Computed values

1. AgCu2Sn (Amm2), -1.5% biaxial strain in the (100) plane: GGA-PBEsol lattice constant a 4.442 Å, lattice constant b 5.575 Å, lattice constant c 9.801 Å, density 9.678 g/cm³, mean distance to the nearest neighbour 2.686 Å, shortest distance from Cu to its first shell of neighbours 2.610 Å
2. HfVTiO6 (P3m1), at 5 gigapascals: LDA lattice constant a 3.400 Å, lattice constant c 8.156 Å, density 7.590 g/cm³, mean distance to the nearest neighbour 2.010 Å, shortest distance from V to its first shell of neighbours 1.920 Å, longest distance from V to its first shell of neighbours 2.046 Å
3. Zn2SnGeO6 (R3), under uniaxial strain of +1% in the [0001] direction: LDA lattice constant a 5.109 Å, lattice constant c 13.82 Å, density 6.667 g/cm³, mean distance to the nearest neighbour 1.937 Å, shortest distance from O to its first shell of neighbours 1.874 Å, longest distance from O to its first shell of neighbours 2.308 Å
4. MgCdPb2O4 (I4mm), -0.8% biaxial strain in the (001) plane: r2SCAN+rVV10 lattice constant a 5.714 Å, lattice constant c 25.58 Å, density 7.337 g/cm³, mean distance to the nearest neighbour 2.165 Å, shortest distance from Pb to its first shell of neighbours 2.324 Å, longest distance from Pb to its first shell of neighbours 2.340 Å
5. BaSrO20 (P422), under uniaxial strain of +2% in the [110] direction: PBE+D3(BJ) lattice constant a 5.766 Å, lattice constant c 9.048 Å, density 3.009 g/cm³, mean distance to the nearest neighbour 1.400 Å, longest distance from O to its first shell of neighbours 1.278 Å, mean transverse strain -0.666 %
6. SrTiO3 (P63/mmc), +1.2% biaxial strain in the (0001) plane: GGA-PBE lattice constant a 5.694 Å, lattice constant c 13.77 Å, density 4.729 g/cm³, mean distance to the nearest neighbour 2.109 Å, shortest distance from Sr to its first shell of neighbours 2.661 Å, longest distance from Sr to its first shell of neighbours 2.865 Å [lab value: unstrained SrTiO3 (Pm-3m): density 5.123 g/cm³ (298 K)]
7. CaFeTaO5 (C2/c): PBE+U lattice constant a 6.995 Å, lattice constant b 9.177 Å, lattice constant c 7.583 Å, β of the conventional cell 115.2 °
8. CrB-type tungsten monoboride, under uniaxial strain of +0.75% in the [001] direction: r²SCAN lattice constant a 3.159 Å, lattice constant b 8.440 Å, lattice constant c 3.123 Å, density 15.53 g/cm³, mean distance to the nearest neighbour 2.103 Å, shortest distance from B to its first shell of neighbours 1.876 Å [lab value: WB (Cmcm): a = 3.135, b = 8.454, c = 3.066 Å (on the paper's own axes); unstrained WB (β, Cmcm): density 16 g/cm³]
9. RuCS (Pmn21), (100) biaxial strain, ε = -3.6%: GGA-PBE lattice constant a 2.942 Å, lattice constant b 5.245 Å, lattice constant c 4.426 Å, density 7.058 g/cm³, mean distance to the nearest neighbour 1.821 Å, shortest distance from S to its first shell of neighbours 1.718 Å
10. PtNiGeSi (P21/m), under uniaxial strain of -1.5% in the [010] direction: r²SCAN lattice constant a 5.358 Å, lattice constant b 3.491 Å, lattice constant c 6.068 Å, density 10.37 g/cm³, mean distance to the nearest neighbour 2.363 Å, shortest distance from Pt to its first shell of neighbours 2.419 Å
11. CsMn3P5O19 (Cm): PBE+U lattice constant a 9.276 Å, lattice constant b 14.05 Å, lattice constant c 6.244 Å, β of the conventional cell 105.6 °
12. Al4NPSb2 (R3m), at 1 GPa: r²SCAN lattice constant a 3.917 Å, lattice constant c 39.16 Å, density 3.795 g/cm³, mean distance to the nearest neighbour 2.293 Å
13. WTiMo2Te8 (Pm): PBE+D3(BJ) lattice constant a 6.413 Å, lattice constant b 3.463 Å, lattice constant c 13.11 Å, density 8.258 g/cm³, mean distance to the nearest neighbour 2.733 Å, β of the conventional cell 94.13 °
14. RuRhCo8 (P3m1), under uniaxial strain of +1% in the [11-20] direction: GGA-PBE lattice constant a 2.570 Å, lattice constant c 20.23 Å, density 9.626 g/cm³, mean distance to the nearest neighbour 2.489 Å, shortest distance from Rh to its first shell of neighbours 2.570 Å, longest distance from Rh to its first shell of neighbours 2.609 Å
15. TiSnSe4, freestanding sheet: GGA-PBEsol lattice constant a 3.578 Å, lattice constant b 6.522 Å, mean distance to the nearest neighbour 2.583 Å, height between the outermost atoms 3.149 Å
16. Mo4S2Se3Te3 (Pm), under uniaxial strain of +1.5% in the [100] direction: PBE+D3(BJ) lattice constant a 6.037 Å, lattice constant b 3.287 Å, lattice constant c 12.72 Å, density 7.028 g/cm³, mean distance to the nearest neighbour 2.557 Å, shortest distance from Se to its first shell of neighbours 2.514 Å